Simulation summary

Q: What does DFT-LDA give for CeHCl2 (No. 194)?
A: The density of states within about 0.2 eV of the Fermi level is 2.007 states/eV per atom, the spin polarisation near the Fermi level is 99.93 % and the largest spin moment on one atom is 0.952 μB.

Q: What does r2SCAN meta-GGA give for PbMgSSe (R3m) (remark: doubtful)?
A: The lattice thermal conductivity along the c axis at 300 K is 1.426 W/(m K).

Task: estimate the HSE06 hybrid DFT result for silver mercury aluminum telluride (AgHg2AlTe4) (No. 121) (P = 1.5 GPa) (remark: without LO-TO splitting).
Answer: top optical phonon 313 cm-1

Task: estimate the r2SCAN meta-GGA result for rubidium palladium hydride (Rb2PdH6) (No. 225) (+1.6% [110] uniaxial strain, lateral dimensions fixed) (remark: without LO-TO splitting).
Answer: top optical phonon 1964 cm-1

Q: What does HSE06 hybrid DFT give for CaAg2GeSi (No. 107) (remark: doubtful: it includes the strain energy of another functional's geometry)?
A: The energy of formation is -0.28 eV/atom.

Q: What does DFT-LDA give for Sr3Y2Ag2O5Se2 (No. 139)?
A: The calculated band gap is 0.93 eV.

Q: What does DFT (PBEsol) give for the Ti-Rh compound Ti2Rh (No. 139) (-1% [001] uniaxial strain)?
A: The lowest optical phonon at the zone centre (negative if imaginary) is 177.9 cm⁻¹.

Q: What does DFT-LDA give for cubic BN (+1% [001] uniaxial strain)?
A: The mean electronic relative permittivity is 4.537, the long-wavelength refractive index (mean over directions) is 2.130 and the birefringence (extraordinary less ordinary index) is 0.013.
Experimentally, unstrained BN (cubic, F-43m) has an electronic permittivity of 4.5 (300 K). Experimentally, unstrained BN (hexagonal layered (hBN), P63/mmc) has a size of the birefringence of 0.9 (single crystal, at 250 nm, optically negative, imaging spectroscopic ellipsometry). Experimentally, unstrained BN (zinc blende, F-43m) has a refractive index of 2.1 (300 K, infrared).

Q: What does r2SCAN meta-GGA give for SrZrPb2O7 (C2)?
A: The mean distance from the Pb site to its 4 nearest neighbours is 2.137 Å.

Q: What does PET-OMat-S (machine-learned potential) give for Hf10ZnCd (I4/mmm)?
A: The energy of formation is -0.01 eV/atom.

Task: estimate the DFT (PBEsol) result for the Au-Pd-Sn compound Au2PdSn (No. 119).
Answer: density of states within about 0.2 eV of the Fermi level 0.456 states/eV per atom, mean Fermi velocity 6.873 10⁵ m/s, shear modulus (Hill average) 19.03 GPa, Young's modulus (Hill average) 54.70 GPa, elastic constant C11 159.4 GPa and elastic constant C12 139.5 GPa

Q: What does TASK give for magnesium mercury zinc telluride (Mg4HgZnTe6) (No. 156) (same cell size and shape as Cd4HgZnTe6)?
A: The calculated band gap is 1.46 eV.

Q: What does PET-MAD-S 1.6 (machine-learned potential) give for MgHg7SSe7 (No. 156)?
A: The elastic constant C44 is 13.07 GPa, the Poisson's ratio (Hill average) is 0.358, the longitudinal speed of sound in a polycrystal is 3.050 km/s, the transverse speed of sound in a polycrystal is 1.432 km/s and the elastic Debye temperature is 156.4 K.

Q: What does PET-OMAD-S+D3(BJ) (machine-learned potential) give for Mg2In2Se3Te2 (P-3m1)?
A: The elastic constant C11 is 64.46 GPa, the elastic constant C12 is 36.64 GPa, the elastic constant C13 is 23.51 GPa, the elastic constant C33 is 80.50 GPa and the elastic constant C44 is 4.34 GPa.

Task: estimate the DFT (PBEsol) result for Mg3V2O8 (R-3m).
Answer: lowest optical phonon at the zone centre (negative if imaginary) 169.4 cm⁻¹, mean electronic relative permittivity 3.697, long-wavelength refractive index (mean over directions) 1.923 and birefringence (extraordinary less ordinary index) 0.047

Task: estimate the DFT (PBEsol) result for LaGaSeS (No. 6).
Answer: volume 22.9 Å³/atom